{"compound": "anti-bixbyite trimagnesium diphosphide", "method": "DFT (r2SCAN)", "remark": "without LO-TO splitting", "top optical phonon [cm-1]": 388}
{"compound": "BaSr7Ti8O24", "space_group": "Pm-3m", "method": "r2SCANh", "remark": "without LO-TO splitting", "top optical phonon [cm-1]": 848}
{"compound": "CaTa2O6", "space_group": "P-31m", "method": "r2SCANh", "remark": "without LO-TO splitting", "top optical phonon [cm-1]": 774}
{"compound": "orthorhombic Cs4Mg3Br4Cl6", "space_group": "Cmce", "method": "DFT (r2SCAN)", "remark": "without LO-TO splitting", "top optical phonon [cm-1]": 340}
{"compound": "orthorhombic TiPo2O6", "space_group": "Aea2", "method": "hybrid DFT (HSE06)", "remark": "without LO-TO splitting", "top optical phonon [cm-1]": 775}
{"compound": "monoclinic YMg5Al9C10", "space_group": "Cm", "method": "r2SCANh", "remark": "without LO-TO splitting", "top optical phonon [cm-1]": 772}
{"compound": "cubic calcium perrhenate", "space_group": "P2_13", "method": "DFT (r2SCAN)", "remark": "without LO-TO splitting", "top optical phonon [cm-1]": 1037}
{"compound": "Rb4Hf4Ge3O16", "space_group": "P1", "method": "r2SCANh", "remark": "without LO-TO splitting", "top optical phonon [cm-1]": 862}
{"compound": "monoclinic lithium metavanadate", "space_group": "P2_1", "method": "DFT (r2SCAN)", "remark": "without LO-TO splitting", "top optical phonon [cm-1]": 1002}
{"compound": "triclinic KLi3Lu4Si4O16", "space_group": "P1", "method": "r2SCANh", "remark": "without LO-TO splitting", "top optical phonon [cm-1]": 1058}
{"compound": "monoclinic LuGaO3", "space_group": "P2_1/c", "method": "r2SCANh", "remark": "without LO-TO splitting", "top optical phonon [cm-1]": 814}
{"compound": "rhombohedral Cd8ZrTi7O24", "space_group": "R3", "method": "r2SCANh", "remark": "without LO-TO splitting", "top optical phonon [cm-1]": 804}
{"compound": "monoclinic HgZn4Si5As10", "space_group": "C2", "method": "r2SCANh", "remark": "without LO-TO splitting", "top optical phonon [cm-1]": 414}
{"compound": "t-lithium iron dioxide", "space_group": "Pna2_1", "method": "r2SCAN+U", "remark": "without LO-TO splitting", "top optical phonon [cm-1]": 687}
{"compound": "LaY7O12", "space_group": "C2/c", "method": "hybrid DFT (HSE06)", "remark": "without LO-TO splitting", "top optical phonon [cm-1]": 591}
{"compound": "NiTiO3", "space_group": "R3c", "method": "DFT (r2SCAN)", "remark": "without LO-TO splitting", "top optical phonon [cm-1]": 762, "lab value": "NiTiO3 (R-3): highest zone-centre phonon = 705 cm⁻¹ (powder, Raman spectroscopy)"}
{"compound": "BaSr7Ga4Nb4O24", "space_group": "P-43m", "method": "PBE0", "remark": "without LO-TO splitting", "top optical phonon [cm-1]": 859}
{"compound": "rhombohedral Ba8Hf3Zr5O24", "space_group": "R-3m", "method": "DFT (r2SCAN)", "remark": "without LO-TO splitting", "top optical phonon [cm-1]": 807}
{"compound": "trigonal LaAlN2", "space_group": "P3_121", "method": "hybrid DFT (HSE06)", "remark": "without LO-TO splitting", "top optical phonon [cm-1]": 838}
{"compound": "Na11LiAl4F24", "space_group": "R-3", "method": "DFT (r2SCAN)", "remark": "without LO-TO splitting", "top optical phonon [cm-1]": 647}
{"compound": "triclinic WMoO6", "space_group": "P-1", "method": "DFT (r2SCAN)", "remark": "without LO-TO splitting", "top optical phonon [cm-1]": 1050}
{"compound": "Cu2TiO3", "space_group": "Pmmn", "method": "r2SCAN+U+rVV10", "remark": "without LO-TO splitting", "top optical phonon [cm-1]": 687}
{"compound": "monoclinic CaMg5Ta2O2N6", "space_group": "Pc", "method": "DFT (r2SCAN)", "remark": "without LO-TO splitting", "top optical phonon [cm-1]": 795}
{"compound": "monoclinic ZnAl3SiN5", "space_group": "Cm", "method": "DFT (r2SCAN)", "remark": "without LO-TO splitting", "top optical phonon [cm-1]": 961}
{"compound": "hexagonal Sr3Ta6Si4O26", "space_group": "P-62m", "method": "r2SCANh", "remark": "without LO-TO splitting", "top optical phonon [cm-1]": 1173}
{"compound": "orthorhombic Mg5WC4", "space_group": "Pmmn", "method": "r2SCANh", "remark": "without LO-TO splitting", "top optical phonon [cm-1]": 848}
{"compound": "orthorhombic RbBaTiTaO6", "space_group": "Cmc2_1", "method": "DFT (r2SCAN)", "remark": "without LO-TO splitting", "top optical phonon [cm-1]": 847}
{"compound": "Sm8Si4O14Te5Se", "space_group": "I41/amd", "method": "r2SCANh", "remark": "without LO-TO splitting", "top optical phonon [cm-1]": 978}
{"compound": "trigonal Rb3KBa4Ti4Nb4O24", "space_group": "P3m1", "method": "DFT (r2SCAN)", "remark": "without LO-TO splitting", "top optical phonon [cm-1]": 856}
{"compound": "Cs2MnZrTa2O6F6", "space_group": "C2/m", "method": "PBEsol+U", "remark": "without LO-TO splitting", "top optical phonon [cm-1]": 906}
{"compound": "tetragonal hafnium(IV) silicate", "space_group": "I4_1/amd", "method": "DFT (r2SCAN)", "remark": "without LO-TO splitting", "top optical phonon [cm-1]": 1026, "lab value": "highest zone-centre phonon = 1022 cm⁻¹ (powder, Raman spectroscopy)"}
{"compound": "monoclinic Na2CuZrO4", "space_group": "C2/m", "method": "r2SCAN+U", "remark": "without LO-TO splitting", "top optical phonon [cm-1]": 609}